crystal & symmetry & system & functional & remark & result & experiment \\
\hline
B8 MgTe & - & under 3 GPa & r2SCAN+SOC & - & computed band-gap energy 1.16 eV & MgTe (F-43m) at ambient pressure: band gap 3.5 eV (quoted in the Experimental column of Table 1) \\
PbZrBr6 & - & 2D form, both in-plane lattice constants changed by -1.5% & DFT (r2SCAN) & - & mean nearest-neighbor separation 2.687 Å; vertical height h between the lowest and highest atoms 3.115 Å; smallest first-neighbour distance of lead 3.004 Å; distance from Pb to its farthest first-shell neighbor 3.004 Å & - \\
monoclinic NiP2 & C2/c & +1.6% biaxial strain in the (100) plane & HSEsol & doubtful: the k-points may have missed a band edge, or a crossing of bands & computed minimum direct band gap 1.273 eV & unstrained NiP2 (C2/c): optical gap 0.73 eV (298 K) \\
ordered W0.5Mo0.5N & Cc & -1% (001) biaxial strain & SevenNet-0 (machine-learned potential) & - & volume per atom 10.2 Å3/atom & - \\
1T-HfSe2 & - & - & optB88-vdW & - & wavenumber of the lowest-lying optical phonon at the Brillouin zone centre (negative if imaginary) 92.22 1/cm & - \\
orthorhombic MgSiN2 & Pna21 & +2% (010) biaxial strain & DFT (PBEsol) & without LO-TO splitting & highest phonon wavenumber at q = 0 (without LO–TO splitting) 922 1/cm & unstrained MgSiN2 (wurtzite-derived orthorhombic, Pna21): highest zone-centre phonon 1026 cm⁻¹ (powder, Raman) \\
In5Al2N5Sb2 & R3m & - & PET-OMat-S (machine-learned potential) & - & volume per atom 18.8 Å3/atom & - \\
HoCoZn2P3 & Amm2 & - & DFT (PBE) & - & volume per atom 17.9 Å3/atom & - \\
ordered Ga0.75Al0.25P & Cm & - & DFT (PBEsol) & - & hole conductivity effective mass (directional harmonic mean) 0.237 m0 & - \\
Fe2CoPt & Amm2 & - & DFT (LDA) & - & N(E) within ~0.4 eV of EF 1.136 states/eV per atom; electron spin polarization in an energy window around EF -37.68 %; highest spin magnetic moment among all atomic sites 2.653 μ_B & - \\
Ge2CO2 & I-4m2 & - & LDA+U & - & hole conductivity effective mass (directional harmonic mean) 0.617 m0 & - \\
In3AlPAs3 & P3m1 & - & HSE03 & - & computed minimum direct band gap 0.922 eV & - \\
Na4Au2CSe & Amm2 & - & PW91 & - & E_f -0.16 eV/atom & - \\
La2Fe3AlSi & P21/c & - & DFT (PBE) & - & unit-cell edge length a 7.047 Å; unit-cell parameter b 6.356 Å; cell parameter along the c axis 12.67 Å; ∠(a, c) of the conventional cell 91.80 deg & - \\
Fe2Ni & I4/mmm & - & DFT (PBE) & - & N(E) within ~0.2 eV of EF 0.751 states/eV per atom; mean Fermi speed 3.795 10⁵ m/s; electron spin polarization in an energy window around EF -33.92 %; highest spin magnetic moment among all atomic sites 2.481 μ_B & - \\
Hg2PbP2 & P-4m2 & - & DFT (LDA) & - & volume per atom 22.2 Å3/atom & - \\
Hf6CN5 & P-3m1 & +1% axial strain in the [1-100] direction & DFT (PBEsol) & - & volume per atom 11.5 Å3/atom & - \\
Zr4C3N & R-3m & -2.25% biaxial strain in the (0001) plane, other dimensions held & DFT (PBEsol) & - & computed band-gap energy 0.00 eV & - \\
TaZr5C4Si2 & P-3m1 & - & DFT (LDA) & - & N(E) within ~0.4 eV of EF 0.282 states/eV per atom & - \\
langasite-type Ba3Ga3Si2NbO14 & - & - & DFT (PBEsol) & - & volume per atom 14.2 Å3/atom & - \\
ordered Ge0.5Si0.5O2 & Cmmm & -2% axial strain in the [100] direction & PET-OMat-S+D3(BJ) (machine-learned potential) & - & strain energy 5.365 meV/atom; uniaxial stress (tension positive) -10.12 GPa & - \\
Sc5Ga2N7 & R-3m & +1% (0001) biaxial strain & DFT (PBE) & - & volume per atom 11.2 Å3/atom & - \\
ordered Zr0.5Ti0.5N & P-6m2 & -1.5% (0001) biaxial strain & PET-OMAD-S (machine-learned potential) & - & strain energy 8.315 meV/atom; half-trace of the in-plane stress tensor (compression negative) -8.499 GPa & - \\
ordered W0.5Mo0.5Se2 & P-6m2 & - & PBE+D3(BJ) & - & unit-cell edge length a 3.277 Å; cell parameter along the c axis 12.75 Å; ρ_calc 8.342 g cm⁻³; mean nearest-neighbor separation 2.530 Å & - \\